FrK2CrO4 (I-42m) | HSE | theoretical bandgap energy: 2.2 eV
Zr2Ni4ZnAl (P-3m1), (10-10) slab, slab thickness = 7.0 Å | HISS | density of states N(E) averaged over approximately E_F ± 0.2 eV: 0.349 states/eV per atom
Sc2HfIn (P4/mmm), (110) slab, slab thickness = 6.9 Å | GGA-PBEsol | E_surf: 1.4 J m⁻²
Pt2Te3 (C2/m), Ge substituting for Pt (next to 3 Pt and 3 Te), 1 in 12 | vdW-DF3-opt1 (remark: doubtful: it includes the strain energy of another functional's geometry) | substitutional energy: 1.1 eV
Ti4AuIn3 (P4/mmm), (110) slab, slab thickness = 10.4 Å | HISS | electron work function: 4.2 eV
Mg8Ga (I4/mmm), Cd substituting for Ga, 1 in 8 | r²SCAN | substitutional energy: 0.1 eV
Au4In4Bi3Sb (Cm), neutral In_i, 36-atom host supercell, chemical potentials taken from the elemental phases | PET-OMat-S (machine-learned potential) | E_f: 0.8 eV
W2Mo8Cr (C2/m), (100) slab, slab thickness = 7.6 Å | HSE | theoretical bandgap energy: 0.0 eV
Ca4Rh3H12 (Im-3m), F_H (1-fold site), 1 in every 24 substituted | HSE | substitutional energy: -3.5 eV
YAgSe2 (P-3m1) | MACE-MPA-0 (machine-learned potential) | volume: 24 Å3/atom
Mo3VSeTe7 (P3m1) | r²SCAN | maximum atom-resolved spin moment: 1.203 Bohr magnetons
BaCuSi (P4/nmm), (100) slab, slab thickness = 8.3 Å | rev-vdW-DF2 | electron work function: 3.1 eV
kagome-staircase Ni3V2O8, Ti_V, 1 in every 4 substituted | HSE | theoretical widest DOS gap near the Fermi level E_F: 2.171 eV | theoretical energy gap between occupied and unoccupied states: 0.321 eV | total magnetic moment per cell: 11 Bohr magnetons | maximum atom-resolved spin moment: 1.713 Bohr magnetons; vs observed: undoped Ni3V2O8 (Kagome staircase, Cmce): band gap 2.29 eV (single crystal, 300 K, optical absorption)
Y4AgSeS2 (P2/m), neutral Ag_Se, 32-atom host supercell, chemical potentials taken from the elemental phases | DFT-LDA (remark: doubtful: it includes the strain energy of another functional's geometry) | E_f: 3.4 eV
Ba4SrAu5 (P4/mmm) | PET-MAD-S 1.6 (machine-learned potential) | volume: 31 Å3/atom
Ba2SnBi2 (Cmc2_1), (100) slab, slab thickness = 4.7 Å | HSE | average nearest-neighbor distance ⟨d_NN⟩: 3.201 Å | vertical distance between the film's topmost and bottommost nuclei: 4.451 Å | separation of the closest pair of atoms: 3.045 Å
rutile TiO2 (P42/mnm), La substituting for Ti, 25% La | GGA-PBEsol | total magnetic moment per cell: 1 Bohr magnetons | maximum atom-resolved spin moment: 0.520 Bohr magnetons
V4Cr (R-3m), (10-11) surface, 6.9 Å film | r2SCAN+rVV10 | E_surf: 3.4 J m⁻²
Ru5Pt2 (Immm), (010) surface, 9.5 Å film | r²SCAN | average nearest-neighbor distance ⟨d_NN⟩: 2.610 Å | vertical distance between the film's topmost and bottommost nuclei: 7.604 Å | separation of the closest pair of atoms: 2.541 Å
Hf2WAl2Ga (C2/m) | GGA-PBEsol | B_0: 154 GPa
L10 TaIr, (110) slab, slab thickness = 6.0 Å | r²SCAN | average nearest-neighbor distance ⟨d_NN⟩: 2.755 Å | vertical distance between the film's topmost and bottommost nuclei: 4.009 Å | separation of the closest pair of atoms: 2.731 Å
YAu4 (C2/m), (110) slab, slab thickness = 10.6 Å | r2SCAN+SOC | density of states N(E) averaged over approximately E_F ± 0.2 eV: 0.367 states/eV per atom
Sc3Ga (Pm-3m) | PET-OMat-S (machine-learned potential) | ΔH_f: -0.3 eV atom⁻¹
ScInS3, Zr_Sc in a sheet, 1 in every 4 substituted | r²SCAN (remark: doubtful) | electron work function: 4.7 eV